DFT results

crystal & space group & system & theory & calculated E$_{gap}$ [eV] & expt. \\
\hline
AlSiP & P3m1 & -1.5% biaxial strain in the (0001) plane & HSE06 & 1.53 & - \\
HfS$_{3}$ (hafnium trisulfide) & P2$_{1}$/m & uniaxially strained by -3% along [010] & r2SCAN+D3(BJ) & 1.10 & unstrained HfS3 (ZrSe3 type, P21/m): optical gap = 2.8 eV (optical absorption) \\
Ti$_{2}$AlSn & I$\bar{4}$m2 & - & HSE06 & 0.00 & - \\
TaSi$_{2}$ (tantalum disilicide) & Fddd & - & HSE06 & 0.00 & TaSi2 (P6422): band gap = 0 eV (a metal, no gap) \\
Sr$_{3}$MgO & Pm$\bar{3}$m & - & OFR2 & 0.00 & - \\
InGaSb2O8 & P-1 & - & TPSSh & 2.16 & - \\
NaAgCdGeSe$_{4}$ & I$\bar{4}$ & - & HSE06 & 1.82 & - \\
Sc$_{2}$OS$_{2}$ & Cmc2$_{1}$ & - & HISS & 3.26 & - \\
BeZnSe2 & P3m1 & -4.5% uniaxial strain along [0001], other dimensions held & RS-DDH & 3.74 & - \\
Au2Pd2SnSb & I4mm & - & PBEsol+DMFT & 0.00 & - \\
Ga$_{2}$S$_{2}$Te & I4$_{1}$md & - & mBJ & 2.88 & - \\
ordered Sn$_{0.25}$Si$_{0.75}$ & Pmmn & -0.75% isotropic strain within the (010) plane & HSE06 & 0.77 & - \\
YSH & P$\bar{6}$m2 & - & mBJ & 2.71 & - \\
NaKS & F$\bar{4}$3m & - & HSE06 & 3.28 & - \\
PbGeO$_{4}$ & I$\bar{4}$m2 & - & TASK & 0.78 & - \\
Ti$_{2}$WAl$_{3}$ & P$\bar{3}$m1 & - & r²SCAN & 0.00 & - \\